Computed values

PBE run on Co2NiSi6 (space group P-3m1, no. 164) finished: volume per atom = 12.9 Å³ per atom
revPBE+D3(BJ) run on BiTeCl (space group P63mc, no. 186) finished: calculated E_g^dir = 1.180 eV; vs expt.: band gap = 0.77 eV (an absorption edge that doping may raise slightly, at 5 K, by infrared transmission, on thin flakes)
PET-OMat-S (machine-learned potential) run on Pd4SiGe3 (space group Pm, no. 6) finished: polycrystalline shear modulus in the Voigt-Reuss-Hill approximation = 44.32 GPa, Young's modulus E in the Hill approximation = 119.1 GPa
GFN1-xTB (tight binding) run on GaAl3PSbAs2 (space group Amm2, no. 38), (001) in-plane biaxial strain of +2.4% finished: volume per atom = 23.3 Å³ per atom